First-principles data

Calculations on the trigonal BrCd$_{2}$ClH$_{2}$O$_{2}$ (11-20) surface [P3m1, trigonal] (9.2 Å thick film) with PBE+D3 yield a theoretical lowest direct bandgap of 2.763 eV.

With PBEsol, we obtain for tetragonal Ba$_{2}$O$_{6}$TiZr [P4mm, tetragonal] a mean clamped-ion dielectric constant of 5.365, a directionally averaged long-wavelength refractive index of 2.316 and a refractive index difference n$_{e}$ − n$_{o}$ of -0.087.

With HSE06, we obtain for cubic Cl$_{6}$HfKRb [F-43m, cubic] a theoretical energy band gap of 5.5 eV.

With r²SCAN, we obtain for the hexagonal N$_{2}$NbTi (11-20) surface [P-6m2, hexagonal] (7.3 Å thick film) a workfunction of 4.1 eV.

Calculations on a neutral Mg vacancy in Mg3ZnO4 [Pm-3m] (32-atom cell, from the pure elements) with PBEsol yield an E$_{form}$ of 7.6 eV.

With PBEsol, we obtain for orthorhombic Co$_{2}$MoSi$_{2}$Ti [Pmc2$_{1}$, orthorhombic] a B$_{0}$ of 231 GPa.

With PBE+D3(BJ), we obtain for a 2D form of CdI2-type HfS$_{2}$ (4 monolayers) an EA of 5.2 eV.

With rev-vdW-DF2, we obtain for a Ta dopant on a W site in hexagonal NbSe$_{2}$Te$_{2}$W [P-6m2, hexagonal] (with 25% tantalum) (remark: doubtful) a N(E) within ~0.4 eV of E$_{F}$ of 0.551 states/eV per atom.

Calculations on the half-Heusler CoSbTi (110) surface (12.5 Å thick film) with LAK yield an EA of 4.0 eV.

Calculations on a film, in (001) orientation, of Ge$_{2}$Mo (around 12 angstroms thick, outermost germanium swapped out for arsenic) with PBE yield a workfunction of 4.7 eV.

Calculations on the hexagonal AgCo (11-20) surface [P-6m2, hexagonal] (9.2 Å thick film) with optB88-vdW yield a magnetic moment per atom of 0.8 μB/atom.

With rSCAN, we obtain for MnSe [R-3m] a largest on-site spin moment of 4.292 μ_B.

With LDA, we obtain for neutral O at an interstitial site in orthorhombic Sb$_{2}$Se$_{3}$ [Pnma, orthorhombic] (Sb-rich limit, 40-atom supercell) (remark: doubtful: it includes the strain energy of another functional's geometry) an E$_{form}$ of -0.1 eV.

With rSCAN, we obtain for orthorhombic AsCuK$_{2}$ [Cmcm, orthorhombic] a theoretical width of the largest electronic gap close to E$_{F}$ of 1.366 eV and a theoretical electronic gap between occupied and empty levels of 1.366 eV.

Calculations on an Ag dopant on a Na site in tetragonal CaF$_{2}$Na$_{2}$O [P4/mmm, tetragonal] (on 1 of 8 sublattice sites) with r²SCAN (remark: doubtful: it includes the strain energy of another functional's geometry) yield a substitution energy E$_{sub}$ of 2.3 eV.

Calculations on the hexagonal C$_{2}$SiTa (10-10) surface [P6$_{3}$mc, hexagonal] (8.3 Å thick film) with PBEsol yield a mean distance to the closest neighbouring atom of 1.923 Å, a film thickness (nucleus to nucleus) of 7.028 Å and a shortest nearest-neighbor distance of 1.840 Å.

With MS2, we obtain for a sheet of MoSSe [P-3m1] (2 layers) an ionisation energy of 4.8 eV.

With MACE-MPA-0 (machine-learned potential), we obtain for hcp Pd [P6$_{3}$/mmc, hexagonal] an average volume per atom of 16 Å3/atom. Experiment gives Pd (Fm-3m) a volume of 14.71 Å³/atom (diffraction).

With HSE06+D3(BJ), we obtain for trigonal Al$_{5}$InN$_{6}$ [P31m, trigonal] (remark: doubtful: it includes the strain energy of another functional's geometry) a mixing enthalpy with respect to P63mc AlN and P63mc InN of 19.06 meV/atom.

Calculations on the tetragonal B$_{2}$CLaNi$_{2}$ (100) surface [I4/mmm, tetragonal] (5.7 Å thick film) with PBE yield a theoretical energy band gap of 0.0 eV.

Calculations on cubic FH$_{3}$Na$_{4}$ [Pm-3m, cubic] with PBEsol yield an average volume per atom of 13 Å3/atom.

Calculations on hexagonal NbReSi [P-62m, hexagonal] with r²SCAN yield a N(E) within ~0.2 eV of E$_{F}$ of 0.637 states/eV per atom.

With SevenNet-l3i5+D3(BJ) (machine-learned potential), we obtain for rhombohedral Ba$_{3}$NbO$_{8}$Ta [R3m, rhombohedral] a formation energy per atom of -2.9 eV atom⁻¹.

Calculations on O substituting for N (site 6 of 8) in GeSi5N8 [Pm] (1 in 24) with PBEsol (remark: doubtful) yield a substitution energy E$_{sub}$ of 1.0 eV.

With SCC-DFTB+LJ (tight binding), we obtain for a neutral C self-interstitial in hexagonal graphite (C) (calculated in a cell of 36 atoms) (remark: doubtful: the moment doesn't fit the electron count, so bands are partly filled on this k-mesh) a theoretical electronic gap between occupied and empty levels of 0.000 eV.

Calculations on the rhombohedral MgSSe$_{4}$Zn$_{4}$ (11-20) surface [R3m, rhombohedral] (8.1 Å thick film) with PBE yield a mean distance to the closest neighbouring atom of 2.406 Å, a film thickness (nucleus to nucleus) of 6.812 Å and a shortest nearest-neighbor distance of 2.281 Å.

With MACE-MPA-0 (machine-learned potential), we obtain for the tetragonal CoO$_{4}$Sb (100) surface [I-4m2, tetragonal] (7.8 Å thick film) a surface energy per unit area of 0.6 J/m².

With PBE, we obtain for orthorhombic FePd$_{3}$ [Pmmm, orthorhombic] an average volume per atom of 15 Å3/atom.

With PBE, we obtain for monoclinic Ag$_{2}$CuSn [P2$_{1}$/m, monoclinic] a N(E) within ~0.2 eV of E$_{F}$ of 0.243 states/eV per atom.

With PET-OMAD-S (machine-learned potential), we obtain for Ag2AlGaTe4 [I-4] an aggregate shear-wave velocity V$_{S}$ of 1.713 km s⁻¹ and a Debye temperature Θ$_{D}$ from the average sound velocity of 184.2 K.

Calculations on the zinc blende SeZn (110) surface [F-43m, cubic] (10.0 Å thick film) with TPSS yield an ionisation energy of 5.7 eV. Experimentally, it has an ionisation energy of 6.82 eV ((110) face, photothreshold).

Calculations on the orthorhombic S$_{3}$SnSr (010) surface [Pnma, orthorhombic] (3.9 Å thick film) with HSE06@PBE yield a theoretical energy band gap of 3.7 eV.